Relaxed structures from a DFT study of interstitial Mg in BN (P63/mmc)

They can include metastable forms and reference structures, such as a clean host or a free molecule. Learned potentials proposed many of the starting structures, and made any amorphous part.

A periodic cell (B48MgN48, charge +2), relaxed in r2SCAN+rVV10 with forces of up to 0.13 eV/Å left:
97
Lattice="3.7508 -6.4965 6.5286 -7.5016 0 6.5286 -5.001 -8.662 0" pbc="T T T"
B -3.754 -9.386 1.613
N -6.251 -7.945 1.615
N -3.751 -7.943 1.622
B -5.001 -7.221 1.607
B -2.502 -7.218 1.62
N -4.998 -5.778 1.639
N -2.499 -5.778 1.608
B -3.747 -5.054 1.624
B -1.253 -5.052 1.618
N -3.748 -3.611 1.636
N -1.249 -3.612 1.602
B -2.497 -2.889 1.607
B -0.001 -2.891 1.612
N -2.504 -1.445 1.604
N -0.001 -1.447 1.611
B -1.253 -0.727 1.593
B -5.003 -10.143 4.67
B -6.288 -7.919 4.675
B -3.718 -7.92 4.674
B -3.746 -12.28 4.84
N -5.003 -11.557 4.753
B -7.523 -10.114 4.845
N -6.244 -9.377 4.808
N -3.761 -9.377 4.815
B -8.768 -7.94 4.846
B -1.238 -7.941 4.841
N -7.513 -7.212 4.762
N -5.002 -7.227 4.813
N -2.492 -7.213 4.754
B -2.498 -5.765 4.821
B -1.259 -3.615 4.819
N -2.503 -11.547 4.884
B -2.483 -10.117 4.858
N -8.752 -9.382 4.877
N -1.252 -9.383 4.883
N 0.001 -7.217 4.885
B -7.508 -5.764 4.85
B -5.003 -5.752 4.853
B 0 -5.774 4.874
N -6.252 -5.053 4.885
N -3.752 -5.053 4.864
N -1.252 -5.051 4.85
N 1.249 -5.052 4.892
B -6.251 -3.605 4.923
B -3.757 -3.606 4.891
N -5.001 -2.886 4.928
N -2.502 -2.885 4.86
B -5.007 -1.443 4.921
Mg -5.001 -8.661 6.543
B -3.748 -13.719 8.147
N 0.002 -5.774 8.145
N -6.253 -12.276 8.216
N -3.752 -12.271 8.189
B -5.003 -11.575 8.226
B -2.493 -11.564 8.223
N -10.006 -10.109 8.186
B -8.766 -9.386 8.234
B -1.237 -9.388 8.229
N -8.75 -7.945 8.19
N -1.25 -7.946 8.199
B -7.52 -7.21 8.219
B -2.477 -7.211 8.235
B 0.003 -7.217 8.151
N -7.501 -5.78 8.191
N -2.503 -5.779 8.221
B -1.246 -5.061 8.188
B -6.259 -5.046 8.236
N -6.251 -3.612 8.181
N -3.75 -3.613 8.228
B -5.002 -2.89 8.2
B -7.505 -11.561 8.257
N -7.512 -10.113 8.325
N -4.998 -10.1 8.27
N -2.492 -10.116 8.315
N -6.244 -7.951 8.268
N -3.757 -7.947 8.276
N -5.003 -5.77 8.328
B -3.746 -5.049 8.262
B -6.284 -9.409 8.406
B -3.714 -9.406 8.408
B -5.002 -7.185 8.411
N -6.254 -13.713 11.434
B -6.254 -12.27 11.445
N -5.002 -11.547 11.429
B -7.5 -10.109 11.45
N -6.252 -9.383 11.444
N -3.751 -9.383 11.449
B -7.505 -14.435 11.461
N -8.754 -13.713 11.467
B -8.75 -12.273 11.453
N -7.503 -11.548 11.461
B -5.002 -10.105 11.46
B -6.251 -7.939 11.454
B -3.751 -7.939 11.472
N -5.001 -7.217 11.453
N -2.502 -7.217 11.463
B -5.001 -5.773 11.457

A periodic cell (B48MgN48, charge +2), relaxed in HSE06 with forces of up to 0.14 eV/Å left:
97
Lattice="3.7508 -6.4965 6.5286 -7.5016 0 6.5286 -5.001 -8.662 0" pbc="T T T"
Mg -5.001 -8.662 0.014
N -6.244 -7.951 1.73
N -3.757 -7.946 1.738
B -2.477 -7.211 1.703
N -2.502 -5.778 1.689
B -1.246 -5.061 1.66
B -3.746 -5.049 1.728
N -3.75 -3.613 1.696
N -1.251 -3.614 1.685
B -2.504 -2.899 1.724
B -0.002 -2.914 1.695
N 0.003 -1.438 1.733
N -5.002 -5.771 1.787
N -2.51 -1.45 1.784
B -3.715 -9.405 1.866
B -5.002 -7.185 1.868
B -1.282 -0.747 1.864
B -8.74 -7.941 4.843
B -0.016 -5.774 4.85
N 1.24 -5.047 4.773
B -6.246 -3.617 4.844
B -3.757 -12.26 4.853
N -5.001 -11.547 4.899
N -2.5 -11.549 4.885
B -7.499 -10.109 4.917
B -5.002 -10.105 4.927
B -2.5 -10.101 4.918
N -8.754 -9.383 4.883
N -6.252 -9.383 4.91
N -3.751 -9.383 4.916
N -1.251 -9.382 4.925
B -6.251 -7.939 4.921
B -3.751 -7.938 4.938
B -1.257 -7.939 4.918
N -7.501 -7.217 4.885
N -5.001 -7.217 4.919
N -2.502 -7.217 4.931
N -0.001 -7.217 4.88
B -7.502 -5.773 4.875
B -5.001 -5.773 4.923
B -2.504 -5.773 4.93
N -6.253 -5.052 4.892
N -3.753 -5.051 4.935
N -1.253 -5.052 4.905
B -3.748 -3.611 4.921
B -1.252 -3.608 4.915
N -5.003 -2.886 4.885
N -2.501 -2.887 4.929
B -4.983 -1.455 4.86
N -6.251 -12.274 8.141
B -5.005 -11.549 8.15
N -5 -10.109 8.134
B -6.248 -9.386 8.139
B -3.752 -9.388 8.146
N -6.255 -7.942 8.136
N -3.752 -7.944 8.145
B -5.004 -7.224 8.127
B -2.503 -7.221 8.146
N -7.499 -5.775 8.149
N -5 -5.78 8.149
B -3.751 -5.055 8.14
B -3.77 -13.706 8.217
N -3.75 -12.276 8.19
B -7.498 -11.55 8.155
B -2.508 -11.543 8.232
N -7.5 -10.107 8.165
N -2.5 -10.109 8.181
B -8.739 -9.388 8.225
B -1.251 -9.387 8.199
N -8.751 -7.946 8.197
N -1.254 -7.944 8.187
B -7.498 -7.217 8.154
B -0.014 -7.22 8.231
N -2.501 -5.777 8.155
N 0.001 -5.779 8.191
B -6.248 -5.058 8.152
B -1.253 -5.052 8.154
N -6.253 -3.609 8.19
N -3.748 -3.613 8.169
B -4.994 -2.902 8.221
N -9.995 -10.115 8.304
B -7.469 -14.417 11.216
B -3.752 -7.977 11.212
B -5.037 -5.754 11.216
N -6.243 -13.71 11.294
N -3.753 -9.391 11.293
N -4.994 -7.212 11.346
N -8.752 -13.724 11.35
B -6.25 -12.261 11.354
B -8.753 -12.248 11.384
N -7.503 -11.549 11.395
N -5.003 -11.547 11.382
B -7.508 -10.102 11.418
B -5.01 -10.112 11.352
N -6.253 -9.381 11.392
B -6.273 -7.949 11.378
N -2.51 -7.212 11.352

A periodic cell (B48MgN48, charge +1, net moment 1 μB), relaxed in HSE06 with forces of up to 0.21 eV/Å left:
97
Lattice="3.7508 -6.4965 6.5286 -7.5016 0 6.5286 -5.001 -8.662 0" pbc="T T T"
B -3.767 -9.379 1.609
N -6.267 -7.93 1.604
N -3.765 -7.933 1.602
B -5.016 -7.212 1.602
B -2.517 -7.21 1.622
N -2.516 -5.768 1.619
B -3.766 -5.046 1.638
B -1.269 -5.043 1.635
N -3.767 -3.603 1.648
N -1.265 -3.603 1.616
B -2.514 -2.88 1.617
B -0.015 -2.878 1.623
N -2.516 -1.437 1.607
N -0.015 -1.437 1.592
B -1.264 -0.715 1.598
N -5.017 -5.769 1.651
B -6.297 -7.921 4.646
B -3.716 -7.921 4.642
N -6.28 -9.35 4.683
N -3.734 -9.348 4.713
B -3.761 -12.262 4.848
N -5.006 -11.563 4.779
B -7.523 -10.089 4.772
B -2.491 -10.089 4.808
N -8.767 -9.366 4.837
B -8.772 -7.924 4.838
B -1.242 -7.925 4.842
N -7.522 -7.192 4.77
N -5.006 -7.224 4.841
N -2.489 -7.196 4.753
B -2.498 -5.755 4.832
B -1.249 -3.599 4.819
N -2.505 -2.869 4.842
N -2.507 -11.529 4.881
B -5.009 -10.117 4.885
N -1.247 -9.366 4.869
N 0.001 -7.204 4.912
B -7.512 -5.754 4.891
B -5.003 -5.754 4.891
B -0.002 -5.759 4.892
N -6.252 -5.044 4.931
N -3.756 -5.041 4.886
N -1.254 -5.042 4.859
N 1.248 -5.043 4.904
B -3.752 -3.591 4.897
N -5.004 -2.873 4.942
B -5.01 -1.429 4.919
B -6.251 -3.596 4.962
Mg -4.986 -8.661 6.566
B -3.766 -13.709 8.172
N -10.015 -10.101 8.173
B -8.773 -9.378 8.239
N -8.763 -7.935 8.195
N -1.266 -7.935 8.219
B -7.532 -7.203 8.244
B -0.01 -7.211 8.166
N -7.515 -5.77 8.209
N -2.515 -5.771 8.242
N -0.015 -5.768 8.169
B -1.26 -5.048 8.22
N -6.265 -3.604 8.186
N -3.762 -3.604 8.239
B -5.016 -2.882 8.201
N -6.264 -12.266 8.278
N -3.766 -12.262 8.251
B -5.014 -11.559 8.337
B -2.511 -11.551 8.264
B -7.516 -11.55 8.291
B -1.256 -9.379 8.251
N -6.258 -7.942 8.325
N -3.773 -7.94 8.335
B -2.496 -7.205 8.266
N -5.015 -5.763 8.338
B -6.271 -5.038 8.251
B -3.758 -5.04 8.277
N -7.52 -10.102 8.351
N -2.509 -10.103 8.361
B -5.017 -7.179 8.445
N -5.013 -10.1 8.491
B -6.288 -9.401 8.482
B -3.74 -9.4 8.499
B -7.511 -14.42 11.479
N -8.758 -13.697 11.483
N -6.262 -13.698 11.452
B -8.762 -12.253 11.466
B -6.261 -12.256 11.481
N -7.508 -11.532 11.487
N -5.007 -11.533 11.49
B -7.504 -10.091 11.474
B -5.003 -10.091 11.516
N -6.253 -9.369 11.505
N -3.75 -9.371 11.508
B -6.254 -7.925 11.494
B -3.753 -7.926 11.511
N -5.003 -7.205 11.49
N -2.507 -7.203 11.482
B -5.006 -5.759 11.476

A periodic cell (B48MgN48, net moment 2 μB), relaxed in HSE06:
97
Lattice="3.7508 -6.4965 6.5286 -7.5016 0 6.5286 -5.001 -8.662 0" pbc="T T T"
N -6.249 -7.938 1.628
B -4.998 -7.215 1.64
N -4.997 -5.773 1.605
N -2.498 -5.772 1.602
B -3.748 -5.05 1.59
B -1.249 -5.051 1.597
N -3.748 -3.605 1.575
N -1.248 -3.606 1.597
B -2.499 -2.882 1.58
N -2.497 -1.44 1.588
B -1.248 -0.718 1.648
N -3.748 -7.935 1.705
B -2.498 -7.214 1.671
B -0.007 -2.884 1.689
N 0.004 -1.439 1.739
B -3.745 -9.372 1.819
B -6.252 -3.635 4.615
B -3.723 -3.638 4.621
N -4.988 -2.925 4.616
B -7.488 -10.094 4.739
N -8.718 -9.369 4.684
B -4.987 -5.791 4.737
N -6.24 -5.07 4.7
N -3.732 -5.073 4.713
N -2.492 -2.891 4.749
N -6.234 -9.386 4.834
B -8.735 -7.943 4.76
B -6.238 -7.944 4.822
N -7.485 -7.219 4.793
N -4.985 -7.225 4.837
B -7.494 -5.785 4.776
B -2.481 -5.788 4.824
B -4.989 -1.424 4.85
N -4.99 -11.552 4.944
B -4.988 -10.108 4.928
B -3.737 -7.948 4.909
B -1.235 -7.945 4.94
N -2.486 -7.226 4.9
N 0.013 -7.219 4.908
B 0.013 -5.774 4.908
N -1.239 -5.054 4.861
B -1.237 -3.61 4.852
B -3.734 -12.268 5.021
N -3.738 -9.387 4.989
N -1.235 -9.386 5.001
N 1.26 -5.051 4.951
B -2.487 -10.111 5.066
N -2.489 -11.548 5.181
Mg -4.984 -2.688 6.716
B -3.749 -13.712 8.131
N -3.75 -12.268 8.134
B -4.998 -11.545 8.148
B -2.498 -11.547 8.116
N -2.5 -10.101 8.12
B -3.75 -9.379 8.125
B -1.249 -9.378 8.104
N -3.75 -7.936 8.122
N -1.249 -7.936 8.096
B -2.498 -7.215 8.117
B 0.002 -7.214 8.111
N -7.499 -5.773 8.132
N -2.5 -5.769 8.121
N 0.001 -5.77 8.112
B -1.248 -5.05 8.13
N -6.25 -12.267 8.161
B -7.491 -11.546 8.25
N -5.001 -10.102 8.151
B -6.25 -9.38 8.199
N -8.75 -7.936 8.235
N -6.251 -7.938 8.167
B -7.5 -7.217 8.171
B -4.999 -7.217 8.152
N -4.999 -5.771 8.182
B -6.254 -5.053 8.18
B -3.744 -5.052 8.19
N -6.247 -3.601 8.23
N -7.5 -10.101 8.292
N -3.753 -3.6 8.255
B -8.753 -9.372 8.357
N -10 -10.096 8.495
B -10.007 -11.588 8.842
N -2.512 -7.199 11.224
B -7.5 -14.433 11.33
N -3.733 -9.385 11.268
B -3.741 -7.925 11.269
N -8.746 -13.707 11.437
N -6.24 -13.715 11.356
B -6.241 -12.277 11.408
N -4.988 -11.55 11.36
B -4.988 -10.107 11.356
N -6.236 -9.385 11.425
B -6.239 -7.94 11.412
N -4.994 -7.215 11.364
B -4.991 -5.77 11.43
B -8.746 -12.268 11.547
N -7.489 -11.551 11.491
B -7.487 -10.109 11.49

A periodic cell (B48MgN48, charge -1, net moment 1 μB), relaxed in HSE06 with forces of up to 0.16 eV/Å left:
97
Lattice="3.7508 -6.4965 6.5286 -7.5016 0 6.5286 -5.001 -8.662 0" pbc="T T T"
N -6.266 -7.939 1.495
B -5.018 -7.212 1.522
N -5.012 -5.767 1.518
B -3.767 -9.381 1.609
N -3.768 -7.938 1.57
B -2.518 -7.215 1.616
N -2.518 -5.771 1.603
B -3.766 -5.045 1.57
B -1.266 -5.05 1.595
N -3.776 -3.599 1.593
N -1.27 -3.601 1.609
B -2.523 -2.879 1.586
B -0.017 -2.881 1.605
N -2.526 -1.436 1.575
N -0.018 -1.439 1.58
B -1.27 -0.718 1.56
B -7.717 -5.657 4.231
N -7.556 -7.191 4.498
N -6.295 -5.022 4.521
N -6.289 -9.351 4.646
B -6.313 -7.901 4.577
N -5.029 -7.2 4.628
B -5.064 -5.749 4.637
B -7.51 -10.083 4.73
B -3.779 -7.925 4.736
B -1.264 -3.627 4.699
B -3.745 -12.286 4.778
N -5.008 -11.577 4.765
N -8.76 -9.376 4.814
N -3.751 -9.36 4.78
B -8.749 -7.917 4.755
N -2.515 -7.21 4.812
B -2.528 -5.775 4.782
B -0.006 -5.781 4.831
N -1.262 -5.063 4.77
N 1.251 -5.065 4.822
N -3.774 -5.046 4.764
B -6.264 -3.627 4.794
B -3.762 -3.608 4.806
N -2.497 -2.885 4.788
N -2.513 -11.543 4.875
B -5.033 -10.062 4.938
B -2.517 -10.084 4.863
B -1.267 -7.933 4.902
N -0.01 -7.214 4.927
N -5.005 -2.886 4.867
B -4.998 -1.443 4.89
N -1.262 -9.373 4.952
B -0.013 -10.096 5.061
N -8.791 -5.03 5.159
Mg -5.215 -11.272 6.914
N -3.756 -12.263 8.003
B -3.76 -13.711 8.062
B -2.505 -11.543 8.091
B -0.024 -7.206 8.136
N -10.011 -10.101 8.212
N -2.523 -10.095 8.202
B -1.276 -9.373 8.158
N -8.768 -7.941 8.231
N -1.276 -7.928 8.171
B -2.526 -7.209 8.221
N -7.519 -5.776 8.191
N -5.021 -5.768 8.227
N -2.519 -5.765 8.249
N -0.021 -5.764 8.152
B -6.274 -5.049 8.191
N -6.264 -3.603 8.17
B -5.011 -2.881 8.227
B -8.758 -9.383 8.306
N -3.772 -7.933 8.295
B -7.516 -7.22 8.256
B -5.021 -7.212 8.299
B -3.77 -5.045 8.265
B -1.265 -5.046 8.328
N -3.755 -3.602 8.314
B -3.767 -9.376 8.405
N -6.264 -7.944 8.367
N -6.226 -12.277 8.549
B -7.495 -11.559 8.489
N -7.506 -10.107 8.485
B -6.239 -9.387 8.55
N -4.979 -10.114 8.691
B -4.772 -11.685 9.097
B -4.996 -5.782 11.444
B -7.494 -14.433 11.476
N -8.755 -13.713 11.476
N -6.26 -13.703 11.464
B -8.762 -12.266 11.499
N -3.756 -9.383 11.499
B -3.748 -7.95 11.499
B -6.258 -7.936 11.536
N -5.002 -7.22 11.502
N -2.5 -7.219 11.462
B -6.257 -12.252 11.618
N -7.527 -11.54 11.61
B -5.017 -10.111 11.635
N -6.27 -9.367 11.641

A periodic cell (B48MgN48, charge -2), relaxed in HSE06 with forces of up to 0.14 eV/Å left:
97
Lattice="3.7508 -6.4965 6.5286 -7.5016 0 6.5286 -5.001 -8.662 0" pbc="T T T"
N -6.269 -7.937 1.495
B -5.02 -7.214 1.525
N -5.013 -5.768 1.522
B -3.767 -9.382 1.616
N -3.766 -7.938 1.57
B -2.515 -7.219 1.619
N -2.52 -5.774 1.595
B -1.266 -5.052 1.58
B -3.768 -5.046 1.566
N -3.778 -3.6 1.583
N -1.271 -3.604 1.582
B -2.524 -2.88 1.568
B -0.017 -2.881 1.596
N -2.527 -1.437 1.56
N -0.016 -1.44 1.566
B -1.269 -0.718 1.569
B -7.719 -5.658 4.25
N -6.291 -9.347 4.549
B -6.314 -7.914 4.535
N -7.562 -7.189 4.5
N -6.294 -5.019 4.538
N -5.001 -11.59 4.601
N -5.03 -7.199 4.612
B -5.061 -5.755 4.634
B -1.243 -3.623 4.606
B -3.761 -12.283 4.699
B -7.497 -10.077 4.668
N -3.75 -9.358 4.74
B -3.778 -7.939 4.703
N -1.258 -5.067 4.719
N -3.77 -5.047 4.743
N -2.49 -2.884 4.717
B -2.531 -10.079 4.842
N -8.762 -9.378 4.792
B -8.748 -7.919 4.757
N -2.512 -7.211 4.787
B -2.521 -5.776 4.753
B -0.005 -5.782 4.802
N 1.254 -5.071 4.784
B -6.26 -3.626 4.812
B -3.746 -3.606 4.776
N -2.518 -11.544 4.859
N -1.263 -9.373 4.949
B -1.268 -7.933 4.892
N -0.008 -7.217 4.923
N -4.998 -2.888 4.864
B -4.994 -1.444 4.887
B -5.054 -10.076 5.059
B -0.018 -10.094 5.073
N -8.795 -5.032 5.185
Mg -5.21 -11.168 6.946
N -3.758 -12.26 8.046
B -3.763 -13.704 8.081
B -2.51 -11.545 8.113
B -0.025 -7.207 8.136
N -6.262 -3.605 8.143
N -10.01 -10.103 8.211
N -2.527 -10.096 8.23
B -1.282 -9.376 8.162
N -8.765 -7.945 8.243
N -1.277 -7.931 8.172
B -2.527 -7.21 8.231
N -7.516 -5.777 8.181
N -5.019 -5.771 8.225
N -0.022 -5.765 8.163
B -6.271 -5.049 8.178
B -5.008 -2.883 8.219
B -8.755 -9.388 8.331
N -3.772 -7.933 8.319
B -7.513 -7.223 8.267
B -5.022 -7.216 8.316
N -2.517 -5.765 8.26
B -3.768 -5.046 8.27
N -3.752 -3.604 8.319
B -3.776 -9.379 8.446
N -6.264 -7.945 8.401
B -1.263 -5.041 8.353
B -7.492 -11.559 8.524
N -7.505 -10.106 8.538
N -6.231 -12.28 8.611
B -6.23 -9.391 8.6
N -4.974 -10.106 8.811
B -4.776 -11.686 9.145
B -5 -5.783 11.439
B -7.497 -14.43 11.487
N -8.758 -13.712 11.479
N -6.261 -13.704 11.482
B -8.774 -12.261 11.502
N -3.754 -9.384 11.533
B -3.746 -7.952 11.52
B -6.259 -7.937 11.545
N -5 -7.223 11.513
N -2.499 -7.217 11.474
B -6.263 -12.251 11.635
N -7.533 -11.539 11.626
B -5.019 -10.113 11.656
N -6.272 -9.367 11.663

A periodic cell (B48MgN48), relaxed in HSE06 with forces of up to 0.14 eV/Å left:
97
Lattice="3.7508 -6.4965 6.5286 -7.5016 0 6.5286 -5.001 -8.662 0" pbc="T T T"
B -3.743 -5.051 1.542
N -3.741 -3.606 1.505
N -6.249 -7.936 1.61
B -4.995 -7.218 1.614
N -4.995 -5.774 1.552
N -2.491 -5.774 1.586
B -1.241 -5.048 1.639
N -1.234 -3.603 1.643
B -2.49 -2.883 1.562
N -2.496 -1.438 1.561
N -3.744 -7.946 1.686
B -2.495 -7.218 1.663
B -1.248 -0.717 1.655
B -3.748 -9.384 1.829
B 0.008 -2.882 1.811
N -0.002 -1.438 1.808
N -4.989 -2.881 4.31
B -6.248 -3.612 4.504
B -3.729 -3.612 4.537
B -4.989 -1.431 4.495
N -8.738 -9.382 4.618
N -6.238 -5.054 4.604
N -3.736 -5.056 4.628
B -7.486 -10.105 4.694
B -7.487 -5.774 4.741
B -4.988 -5.778 4.666
N -2.482 -2.887 4.652
N -6.242 -9.385 4.843
B -8.739 -7.941 4.754
B -6.24 -7.94 4.818
N -7.489 -7.218 4.79
N -4.989 -7.216 4.812
B -2.49 -5.775 4.791
B -1.239 -3.609 4.833
B -4.992 -10.106 4.936
B -3.74 -7.939 4.898
B -1.239 -7.941 4.941
N -2.489 -7.217 4.887
N 0.013 -7.219 4.926
B 0.011 -5.775 4.935
N -1.24 -5.053 4.862
B -3.742 -12.273 5.048
N -4.994 -11.551 4.97
B -2.49 -10.107 5.047
N -3.741 -9.382 4.985
N -1.237 -9.385 4.996
N 1.263 -5.056 5
N -2.487 -11.554 5.135
Mg -5.001 -2.889 6.736
N -2.5 -10.101 8.04
B -1.246 -9.377 8.04
N -1.252 -7.927 8.028
B -3.751 -13.709 8.106
N -3.754 -12.266 8.1
B -5.006 -11.543 8.144
B -2.499 -11.546 8.064
N -5.004 -10.1 8.142
B -3.751 -9.378 8.083
N -3.752 -7.932 8.102
B -2.505 -7.205 8.089
B 0.002 -7.211 8.061
N -0.004 -5.766 8.093
N -6.262 -12.261 8.21
B -6.251 -9.379 8.225
N -8.75 -7.944 8.239
N -6.25 -7.935 8.202
B -7.498 -7.214 8.216
B -4.999 -7.212 8.207
N -7.492 -5.766 8.224
N -2.509 -5.758 8.17
B -1.255 -5.042 8.155
N -4.999 -5.773 8.339
B -3.754 -5.042 8.337
B -7.506 -11.542 8.363
N -7.497 -10.099 8.36
B -8.75 -9.384 8.37
B -6.245 -5.045 8.354
N -10.002 -10.122 8.567
N -6.232 -3.594 8.565
N -3.769 -3.595 8.566
B -10.003 -11.544 8.935
N -3.742 -9.383 11.155
B -3.74 -7.939 11.231
N -2.489 -7.215 11.168
N -4.985 -11.55 11.341
B -4.988 -10.106 11.312
B -7.488 -14.439 11.351
N -6.237 -13.717 11.363
B -6.236 -12.273 11.42
N -6.234 -9.386 11.42
B -6.237 -7.942 11.428
N -4.984 -7.222 11.396
N -8.734 -13.722 11.5
N -7.485 -11.552 11.517
B -7.486 -10.107 11.496
B -4.986 -5.779 11.48
B -8.736 -12.277 11.577

A periodic cell (B48MgN48, charge -2, net moment 2 μB), relaxed in HSE06 with forces of up to 0.17 eV/Å left:
97
Lattice="3.7508 -6.4965 6.5286 -7.5016 0 6.5286 -5.001 -8.662 0" pbc="T T T"
N -6.269 -7.936 1.499
B -5.02 -7.21 1.525
N -5.017 -5.765 1.51
B -3.765 -9.378 1.621
N -3.768 -7.934 1.575
B -2.516 -7.213 1.621
N -2.519 -5.769 1.605
B -3.769 -5.044 1.569
B -1.266 -5.046 1.612
N -3.775 -3.599 1.585
N -1.269 -3.599 1.613
B -2.522 -2.877 1.602
B -0.017 -2.88 1.625
N -2.524 -1.432 1.577
N -0.016 -1.436 1.59
B -1.269 -0.715 1.569
B -7.711 -5.652 4.234
N -7.557 -7.19 4.502
N -6.295 -5.019 4.53
N -6.285 -9.354 4.642
B -6.311 -7.908 4.586
N -5.025 -7.203 4.627
B -5.059 -5.75 4.639
B -3.752 -12.268 4.742
N -4.984 -11.556 4.705
B -7.514 -10.094 4.682
B -3.772 -7.93 4.726
N -3.775 -5.048 4.742
B -3.756 -3.598 4.744
N -2.524 -2.873 4.697
B -2.511 -10.085 4.849
N -8.768 -9.373 4.778
N -3.741 -9.361 4.759
B -8.751 -7.918 4.755
N -2.511 -7.215 4.79
B -2.514 -5.771 4.763
B -0.017 -5.778 4.819
N -1.261 -5.077 4.764
N 1.249 -5.059 4.822
B -6.265 -3.621 4.782
N -5.013 -2.88 4.82
N -2.5 -11.541 4.855
B -5.019 -10.077 4.934
N -1.255 -9.375 4.948
B -1.264 -7.934 4.889
N -0.006 -7.219 4.907
B -1.264 -3.615 4.946
B -5.003 -1.44 4.86
B -0.01 -10.097 5.064
N -8.782 -5.036 5.174
Mg -5.305 -11.366 6.883
N -3.772 -12.261 8.001
B -3.762 -13.703 8.07
B -2.519 -11.547 8.075
B -1.277 -9.374 8.148
B -0.023 -7.201 8.142
N -10.009 -10.1 8.22
N -2.523 -10.098 8.184
N -8.764 -7.939 8.231
N -1.273 -7.929 8.162
B -7.511 -7.219 8.247
B -2.522 -7.207 8.212
N -7.516 -5.774 8.19
N -5.018 -5.766 8.225
N -0.02 -5.761 8.173
B -6.271 -5.046 8.186
N -6.261 -3.602 8.169
B -5.005 -2.882 8.237
B -8.754 -9.384 8.312
N -3.771 -7.932 8.271
B -5.021 -7.212 8.28
N -2.518 -5.764 8.267
B -3.766 -5.041 8.276
N -3.749 -3.6 8.342
B -3.77 -9.379 8.378
N -6.261 -7.948 8.352
B -1.264 -5.038 8.371
B -7.481 -11.563 8.539
N -7.506 -10.106 8.511
B -6.233 -9.395 8.54
N -6.228 -12.289 8.689
N -4.975 -10.114 8.687
B -4.767 -11.679 9.115
B -5.006 -5.775 11.445
B -7.497 -14.429 11.482
N -8.757 -13.71 11.483
N -6.26 -13.702 11.485
B -8.761 -12.261 11.502
N -3.763 -9.384 11.494
B -6.261 -7.938 11.527
B -3.753 -7.949 11.492
N -5.005 -7.218 11.499
N -2.508 -7.214 11.456
B -6.251 -12.25 11.631
N -7.522 -11.541 11.63
B -5.019 -10.118 11.638
N -6.266 -9.369 11.642

A periodic cell (B48MgN48, charge +2), relaxed in DD-RSH-CAM:
97
Lattice="3.7508 -6.4965 6.5286 -7.5016 0 6.5286 -5.001 -8.662 0" pbc="T T T"
Mg -5.001 -8.663 0.01
N -6.243 -7.948 1.713
N -3.759 -7.948 1.719
B -2.478 -7.211 1.691
N -2.5 -5.78 1.685
B -1.245 -5.06 1.662
B -3.743 -5.049 1.72
N -3.749 -3.613 1.694
N -1.249 -3.613 1.682
B -2.502 -2.9 1.719
B 0 -2.913 1.686
N 0.001 -1.437 1.715
N -5.001 -5.77 1.774
N -2.507 -1.45 1.773
B -3.715 -9.407 1.85
B -5 -7.183 1.855
B -1.283 -0.743 1.853
B -8.742 -7.941 4.845
N 1.241 -5.047 4.783
B -6.244 -3.617 4.846
B -3.757 -12.259 4.853
N -5.002 -11.547 4.896
N -2.501 -11.548 4.882
B -7.499 -10.109 4.91
B -5.002 -10.104 4.918
B -2.501 -10.1 4.91
N -8.754 -9.383 4.882
N -6.252 -9.382 4.905
N -3.751 -9.382 4.908
N -1.251 -9.383 4.913
B -6.251 -7.939 4.914
B -3.751 -7.938 4.928
B -1.257 -7.94 4.91
N -7.502 -7.217 4.881
N -5.002 -7.217 4.912
N -2.502 -7.218 4.921
N -0.001 -7.218 4.879
B -7.501 -5.773 4.872
B -5 -5.773 4.916
B -2.503 -5.774 4.922
B -0.015 -5.775 4.851
N -6.252 -5.052 4.887
N -3.751 -5.052 4.924
N -1.252 -5.052 4.9
B -3.747 -3.612 4.914
B -1.252 -3.609 4.908
N -5.002 -2.885 4.884
N -2.501 -2.887 4.92
B -4.982 -1.455 4.868
N -5.001 -10.109 8.148
B -5.002 -7.223 8.143
B -3.771 -13.705 8.207
N -6.253 -12.274 8.153
N -3.751 -12.275 8.191
B -7.501 -11.552 8.164
B -5.007 -11.549 8.159
B -2.508 -11.543 8.229
N -7.501 -10.108 8.172
N -2.501 -10.108 8.187
B -8.739 -9.386 8.223
B -6.25 -9.387 8.15
B -3.753 -9.387 8.156
B -1.251 -9.387 8.202
N -8.752 -7.943 8.196
N -6.251 -7.943 8.15
N -3.751 -7.943 8.159
N -1.25 -7.944 8.192
B -7.496 -7.221 8.163
B -2.501 -7.222 8.157
B -0.011 -7.219 8.229
N -7.502 -5.779 8.161
N -5.003 -5.779 8.162
N -2.501 -5.778 8.166
N 0.001 -5.777 8.192
B -6.252 -5.06 8.162
B -3.752 -5.057 8.152
B -1.254 -5.052 8.162
N -6.253 -3.612 8.192
N -3.751 -3.614 8.177
B -4.996 -2.902 8.221
N -9.994 -10.114 8.293
B -7.47 -14.417 11.225
B -3.753 -7.978 11.224
B -5.038 -5.754 11.227
N -6.246 -13.71 11.303
N -3.752 -9.391 11.302
N -8.753 -13.724 11.362
B -6.25 -12.26 11.357
B -8.754 -12.247 11.39
N -7.504 -11.548 11.394
N -5.003 -11.547 11.382
B -7.508 -10.101 11.413
B -5.01 -10.111 11.356
N -6.253 -9.381 11.392
B -6.274 -7.95 11.386
N -4.994 -7.212 11.359
N -2.511 -7.212 11.364
